Hf3FeCo8 (space group R3m, #160)
functional: phonons alone in PBEsol, with the spins held in order, at 300 K
phonon-limited mean free path of electrons at 300 K: 3.5 nm
phonon-limited resistivity at 300 K: 72.29 μΩ cm

Fe5Sn (space group P-3m1, #164)
functional: phonons alone in PBEsol, with the spins held in order, at 300 K
phonon-limited mean free path of electrons at 300 K: 11.8 nm
phonon-limited resistivity at 300 K: 12.25 μΩ cm

MnPd3Ge2 (space group Pnma, #62)
functional: phonons alone in PBEsol, with the spins held in order, at 300 K
phonon-limited mean free path of electrons at 300 K: 10.3 nm
phonon-limited resistivity at 300 K: 36.33 μΩ cm

hexagonal Fe3Ge
functional: phonons alone in PBEsol, with the spins held in order, at 300 K
phonon-limited mean free path of electrons at 300 K: 8.9 nm
phonon-limited resistivity at 300 K: 19.37 μΩ cm

Fe13Ge2 (space group P-1, #2)
functional: phonons alone in PBEsol, with the spins held in order, at 300 K
phonon-limited mean free path of electrons at 300 K: 7.1 nm
phonon-limited resistivity at 300 K: 25.48 μΩ cm

CoPd2 (space group Immm)
functional: phonons alone in PBEsol, with the spins held in order, at 300 K
phonon-limited mean free path of electrons at 300 K: 73.9 nm
phonon-limited resistivity at 300 K: 2.44 μΩ cm

B2 FeRh (space group Pm-3m)
functional: phonons alone in PBEsol, with the spins held in order, at 300 K
phonon-limited mean free path of electrons at 300 K: 67.1 nm
phonon-limited resistivity at 300 K: 3.41 μΩ cm

Cu2Sb-type manganese aluminum germanide
functional: phonons alone in PBEsol, with the spins held in order, at 300 K
phonon-limited mean free path of electrons at 300 K: 10.4 nm
phonon-limited resistivity at 300 K: 42.97 μΩ cm
observed: resistivity = 148 μΩ cm (in the basal plane, 300 K, four-probe)

orthorhombic MnCoSi (space group Pnma)
functional: phonons alone in PBEsol, with the spins held in order, at 300 K
phonon-limited mean free path of electrons at 300 K: 5.8 nm
phonon-limited resistivity at 300 K: 55.61 μΩ cm

Fe3Co7 (space group C2/m, #12)
functional: phonons alone in PBEsol, with the spins held in order, at 300 K
phonon-limited mean free path of electrons at 300 K: 46.7 nm
phonon-limited resistivity at 300 K: 3.38 μΩ cm

ZrFe4Al8 (space group I4/mmm, #139)
functional: phonons alone in PBEsol, with the spins held in order, at 300 K
phonon-limited mean free path of electrons at 300 K: 11.9 nm
phonon-limited resistivity at 300 K: 20.18 μΩ cm

MnAu (space group P4/mmm)
functional: phonons alone in PBEsol, with the spins held in order, at 300 K
phonon-limited mean free path of electrons at 300 K: 6.4 nm
phonon-limited resistivity at 300 K: 20.78 μΩ cm